Ca3AsSb (Pmm2), +2% biaxial strain in the (001) plane, other dimensions held / PET-OMAD-S (machine-learned potential) / energy relative to the unstrained cell: 6.387 meV/atom / mean in-plane stress, positive in tension: 1.410 GPa
Sr2WReO6 (Fm-3m) / MACE-MPA-0 (machine-learned potential) (remark: without LO-TO splitting) / highest zone-center phonon frequency: 582 cm⁻¹
TaSiC2 (P3m1), -3% uniaxial strain along [11-20] / DFT-LDA / lattice constant a: 3.175 Å / lattice constant c: 16.50 Å / density: 8.216 g/cm³ / mean distance to the nearest neighbour: 1.938 Å / shortest distance from Ta to its first shell of neighbours: 2.018 Å / longest distance from Ta to its first shell of neighbours: 2.141 Å
BiCuSeO (P4/nmm), at 7.5 GPa / DFT (PBEsol) (remark: without LO-TO splitting) / highest zone-center phonon frequency: 448 cm⁻¹
Li2W2O7 (P-1), -1% biaxial strain in the (001) plane / DFT (PBEsol) / volume: 12.2 Å³ per atom [observed: unstrained Li2W2O7 (P-1): volume 12.26 Å³/atom (diffraction)]
CdTe (cadmium(II) telluride) (P6222) / r2SCAN meta-GGA / shear modulus (Hill average): 18.14 GPa / Young's modulus (Hill average): 47.71 GPa / Poisson's ratio (Hill average): 0.315 / longitudinal speed of sound in a polycrystal: 3.259 km/s / transverse speed of sound in a polycrystal: 1.694 km/s / elastic Debye temperature: 178.7 K [observed: CdTe (F-43m): shear modulus 14.2 GPa, Poisson's ratio 0.4, longitudinal speed of sound 3.08 km/s; CdTe (sphalerite, F-43m): Debye temperature 164 K (0 K); CdTe (zincblende, F-43m): Young's modulus 37 GPa, transverse speed of sound 1.7 km/s (300 K)]
GeSi7 (R3) / DFT (PBEsol) / density of states within about 0.2 eV of the Fermi level: 0.120 states/eV per atom
Ag6InSn (P4/mmm) / DFT (PBE) / density of states within about 0.2 eV of the Fermi level: 0.282 states/eV per atom
HfNi2Si2 (I4/mmm), +3% biaxial strain in the (100) plane, other dimensions held / DFT (PBEsol) / density of states within about 0.2 eV of the Fermi level: 0.555 states/eV per atom / energy relative to the unstrained cell: 29.98 meV/atom / mean in-plane stress, positive in tension: 11.41 GPa
MgGeTi2O6 (R3), +1.5% biaxial strain in the (11-20) plane / DFT (PBEsol) (remark: doubtful) / mean electron effective mass: 1.87 electron masses
Ru2NiAg (R-3m) / DFT-LDA / density of states within about 0.2 eV of the Fermi level: 1.327 states/eV per atom / mean Fermi velocity: 3.075 10⁵ m/s
Co6PtNi (P-6m2), +1.6% uniaxial strain along [0001] / r2SCAN meta-GGA / density of states within about 0.2 eV of the Fermi level: 0.562 states/eV per atom / spin polarisation near the Fermi level: -53.60 % / largest spin moment on one atom: 1.907 μB
In2Ga2SSe3 (P3m1), +1% uniaxial strain along [1-100] / PBE+D3(BJ) / energy relative to the unstrained cell: 0.539 meV/atom / uniaxial stress, positive in tension: 0.662 GPa
BaAg2TiSe4 (I222) / DFT (PBE) / volume: 28.3 Å³ per atom
Ta2S5 (Pbam) / DFT (PBEsol) (remark: doubtful) / hole mass (harmonic mean over directions): 0.876 m_e
MgSiNSb (P3m1) / GW (G0W0 from PBE) / computed smallest direct gap: 0.797 eV
Sn3GeSi2N8 (Pm) / PET-OMat-S (machine-learned potential) / volume: 13.8 Å³ per atom
GaAl2PAs2 (P3m1) / TPSS / volume: 22.4 Å³ per atom
Bi2Te (P4/nmm) / LDA (VWN) / computed band gap: 0.00 eV
Mo3CoPt2Si3 (P3m1) / PET-OMat-S (machine-learned potential) / volume: 16.2 Å³ per atom
La2I3Br3 (P-6) / DFT (PBEsol) / lowest optical phonon at the zone centre (negative if imaginary): 60.15 cm⁻¹
B2 TiZn (Pm-3m) / DFT (PBEsol) / volume: 14.8 Å³ per atom
Sn3SiGe4 (Amm2), +1.6% uniaxial strain along [001] / DFT (PBE) / computed band gap: 0.00 eV
TiTaHfCo9 (P4mm) / DFT (PBEsol) / volume: 11.5 Å³ per atom